First-principles data

| Formula | Space group | Case | Method | Remark | Result | experimental value |
|---|---|---|---|---|---|---|
| MgZnGe2O6 | R3, no. 146 | +4.5% (0001) biaxial strain | rigid-ion Morse (force field) | - | volume per atom 10.5 A^3/atom | - |
| WTeO6 | Fm-3m, no. 225 | - | PBE0@PBE | - | calculated band gap 4.22 eV | - |
| Na3BiCo2O6 | C2/m, no. 12 | - | PBE+U | - | formation energy -1.61 eV atom⁻¹ | - |
| altaite (PbTe) | - | - | PBEsol | without LO-TO splitting | top zone-centre optical mode 45 cm⁻¹ | highest zone-centre phonon = 31.69 cm⁻¹ (300 K, zone-centre TO phonon) |
| Be3Cd2Zn2Te7 | R3m, no. 160 | - | PBEsol | - | formation energy -0.31 eV atom⁻¹ | - |
| InAl5Sb6 | Cm, no. 8 | - | HSE06@PBE | - | calculated smallest valence-to-conduction band gap at the same k-point 1.298 eV | - |
| NiPt | Pm-3m, no. 221 | - | PBEsol | - | near-Fermi-level density of states (DOS, window half-width ≈ 0.2 eV) 1.620 states/eV per atom | - |
| InAlN2 | Pmn21, no. 31 | under biaxial strain of +3% in the (001) plane, other dimensions fixed | r2SCAN | - | calculated band gap 1.20 eV | Al0.5In0.5N (alloy, wurtzite, P63mc): optical gap = 2.56 eV (film, sputtered on sapphire, degenerate n-type 10^20-10^21 cm-3, Burstein-Moss shifted) |